{"compound": "YCu3B2", "space_group": "P6/mmm", "method": "r²SCAN", "theoretical density [g/cc]": 6.994, "average nearest-neighbor distance [Å]": 2.301, "lattice parameter along the a axis [Å]": 5.051, "lattice parameter c [Å]": 3.236, "average of the 4 shortest interatomic distances from the Cu site [Å]": 2.178}
{"compound": "NaRuO3", "space_group": "P21/m", "method": "r²SCAN", "theoretical density [g/cc]": 4.830, "average nearest-neighbor distance [Å]": 1.957, "lattice parameter along the a axis [Å]": 6.235, "unit cell dimension b [Å]": 3.000, "lattice parameter c [Å]": 6.542, "interaxial angle β in the conventional cell [°]": 104.8}
{"compound": "MgHfAu2", "space_group": "Fm-3m", "method": "r²SCAN", "theoretical density [g/cc]": 13.56, "average nearest-neighbor distance [Å]": 2.874, "lattice parameter along the a axis [Å]": 6.637, "average of the 8 shortest interatomic distances from the Au site [Å]": 2.874}
{"compound": "K2AuBi", "space_group": "Cmcm", "experiment": "a = 10.632 Å (single crystal, single-crystal X-ray diffraction, on the paper's own axes)", "method": "GGA-PBEsol", "theoretical density [g/cc]": 5.856, "average nearest-neighbor distance [Å]": 3.127, "lattice parameter along the a axis [Å]": 10.66, "unit cell dimension b [Å]": 7.860, "lattice parameter c [Å]": 6.554, "average of the 2 shortest interatomic distances from the Bi site [Å]": 2.735}
{"compound": "MoVS3Se", "space_group": "P3m1", "method": "r2SCAN+D3(BJ)", "theoretical density [g/cc]": 4.884, "average nearest-neighbor distance [Å]": 2.399, "lattice parameter along the a axis [Å]": 3.205, "lattice parameter c [Å]": 12.31, "average of the 6 shortest interatomic distances from the Mo site [Å]": 2.456}
{"compound": "Ca4Ta2O9", "space_group": "P63/m", "method": "r²SCAN", "theoretical density [g/cc]": 5.318, "average nearest-neighbor distance [Å]": 2.049, "lattice parameter along the a axis [Å]": 5.655, "lattice parameter c [Å]": 15.02, "mean distance between the Ca site and its first-shell neighbors [Å]": 2.563}
{"compound": "Tl2Ga2AlAs5", "space_group": "I-4m2", "method": "r²SCAN", "theoretical density [g/cc]": 6.146, "average nearest-neighbor distance [Å]": 2.517, "lattice parameter along the a axis [Å]": 4.155, "lattice parameter c [Å]": 29.73, "average of the 4 shortest interatomic distances from the Tl site [Å]": 2.672}
{"compound": "MgBe2Se3", "space_group": "Cc", "method": "r²SCAN", "theoretical density [g/cc]": 3.879, "average nearest-neighbor distance [Å]": 2.288, "lattice parameter along the a axis [Å]": 6.625, "unit cell dimension b [Å]": 11.59, "lattice parameter c [Å]": 6.567, "interaxial angle β in the conventional cell [°]": 108.5}
{"compound": "Ta3W5", "space_group": "Im-3m", "method": "r²SCAN", "theoretical density [g/cc]": 18.36, "average nearest-neighbor distance [Å]": 2.779, "lattice parameter along the a axis [Å]": 6.419, "average of the 8 shortest interatomic distances from the Ta site [Å]": 2.779}
{"compound": "CaAlAs", "space_group": "I4/mmm", "method": "GGA-PBEsol", "theoretical density [g/cc]": 3.767, "average nearest-neighbor distance [Å]": 2.865, "lattice parameter along the a axis [Å]": 4.151, "lattice parameter c [Å]": 14.53, "average of the 8 shortest interatomic distances from the Al site [Å]": 2.872}
{"compound": "YRh3Ga2", "space_group": "P6/mmm", "method": "r²SCAN", "theoretical density [g/cc]": 8.827, "average nearest-neighbor distance [Å]": 2.599, "lattice parameter along the a axis [Å]": 5.559, "lattice parameter c [Å]": 3.775, "average of the 20 shortest interatomic distances from the Y site [Å]": 3.356}
{"compound": "V4C2As3P", "space_group": "Pm", "method": "rVV10", "theoretical density [g/cc]": 5.345, "average nearest-neighbor distance [Å]": 2.265, "lattice parameter along the a axis [Å]": 5.186, "unit cell dimension b [Å]": 3.007, "lattice parameter c [Å]": 9.785, "interaxial angle β in the conventional cell [°]": 100.1}